Formula  Symmetry  Case  Method  Remark  net magnetic moment μ [μ_B/atom]  measured
AgAs$_{2}$CoPd$_{2}$  P$\bar{4}$m2  in the RhCoPd$_{2}$As$_{2}$ lattice  AM05  -  0.15  -
Fe$_{6}$GeZn  P4/mmm  -  OFR2  -  1.77  -
γ′-Ni3Al  Pm-3m  +1.6% biaxial strain in the (001) plane  r2SCAN+rVV10  -  0.22  unstrained Ni3Al (L12, Pm-3m): saturation moment per atom = 0.0575 μB
L10 FePt  P4/mmm  +1% uniaxial strain along [100]  r2SCAN+SOC  -  1.78  unstrained FePt (P4/mmm): net moment = 1.7 μB/atom
CoPd$_{5}$  P4/mmm  in the Rh$_{5}$Co lattice  r2SCAN meta-GGA  -  0.00  -
full-Heusler MnRh$_{2}$Sb  Fm$\bar{3}$m  -  LDA (VWN)  -  1.16  -
CrFe4Pd  F-43m  -  DFT (PBEsol)  doubtful  0.97  -
FeNbPdPt  I$\bar{4}$m2  -  r2SCAN meta-GGA  -  0.49  -
CuMnO$_{6}$Sr$_{4}$  C2/m  -  r2SCAN+rVV10  -  0.33  -
Heusler HfCo2Sn  Fm-3m  -  MS2  -  0.50  saturation moment per atom = 0.388 μB (L2_1)
Co$_{3}$V$_{2}$  I4/mmm  under 4 GPa  DFT (PBEsol)  -  0.36  -
Ba$_{2}$FeO$_{6}$Ti  Fm$\bar{3}$m  -  HSE06 hybrid DFT  -  0.40  -
CaFeOS  P2$_{1}$  +1.2% isotropic strain within the (100) plane  HSE06 hybrid DFT  -  0.00  -
SnFe3Ge2  P6/mmm  -1% uniaxial strain along [11-20]  DFT (PBEsol)  -  0.56  -
MnSiY  P4/nmm  in the LaMnSi lattice  DFT-LDA  -  0.66  -
H$_{2}$MoSr$_{2}$  Fmmm  -  optB86b-vdW+SOC  -  0.81  -
SmCu2Ge2  I4/mmm  -  HSE06 hybrid DFT  not the ground state  1.18  -
kesterite-type copper manganese tin sulfide  -  -  HISS  not the ground state  0.62  Cu2MnSnS4 (I-42m): saturation moment per atom = 0.5875 μB (in a saturating field, 1.4 K, vibrating-sample magnetometry)
Co$_{5}$Nb  Cmmm  in the NbIr$_{5}$ lattice  HSE12s  -  1.80  -
manganese diselenide (MnSe$_{2}$)  P6$_{3}$/mmc  in the VSe$_{2}$ lattice  DFT-LDA  -  0.36  MnSe2 (P-3m1): saturation moment per atom = 1.3 μB (monolayer, film, approximate, MBE-grown on GaSe-seeded GaAs)
CoCu$_{5}$  P4/mmm  uniaxial [001] strain of +2.25%, laterally clamped  TASK  -  0.32  -
PdMn₃C  #221  -  DFT (PBEsol)  not the ground state  1.65  -
BrO$_{4}$Sb$_{2}$Sm  P4/mmm  -  HISS  -  0.62  -
AlB2-type manganese diboride  -  shear strain of +2.25% between the [0001] and [11$\bar{2}$0] directions  PBEsol+SOC  -  0.00  unstrained MnB2 (AlB2 type, P6/mmm): saturation moment per atom = 0.0633 μB